DFT-PBE predicts that Al4GaBAs6 (space group #8) has a volume of 21.9 A^3/atom.
Measurements on ZrO2 (P21/c) find a volume of 11.73 Å³/atom (298 K, diffraction). DFT-PBE gives monoclinic zirconia (space group #14) a volume of 12.0 A^3/atom.
DFT-r2SCAN gives TaTiC2 (space group #166) a volume of 10.6 A^3/atom.
In the lab, PbFCl (P4/nmm) shows a volume of 20.32 Å³/atom (diffraction). DFT-PBE predicts that matlockite PbFCl has a volume of 21.2 A^3/atom.
In the lab, ScN (Fm-3m) shows a volume of 11.39 Å³/atom (diffraction). revTPSS predicts that zincblende scandium nitride has a volume of 14.7 A^3/atom.
Stillinger-Weber (force field) gives Cd10SeSTe8 (space group Pm) a volume of 32.3 A^3/atom.
MACE-MPA-0 (machine-learned potential) predicts that Nb3Ta (space group #225) has a volume of 18.3 A^3/atom.
MACE-MPA-0 (machine-learned potential) predicts that BaLa2ZrO6 (space group P21/c) has a volume of 17.5 A^3/atom.
MACE-MPA-0+D3(BJ) (machine-learned potential) predicts that Al2ScYN4 (space group #119) has a volume of 10.8 A^3/atom.
DFT-PBEsol gives IrPd (space group #166) a volume of 14.3 A^3/atom.
As measured, AgReO4 (I41/a) has a volume of 14.18 Å³/atom (297 K, diffraction). DFT-PBE predicts that scheelite-type silver perrhenate has a volume of 15.1 A^3/atom.
In the lab, ZnTe (P63mc) shows a volume of 27.59 Å³/atom (diffraction). bond-order (force field) predicts that wurtzite ZnTe (space group P63mc) has a volume of 27.4 A^3/atom.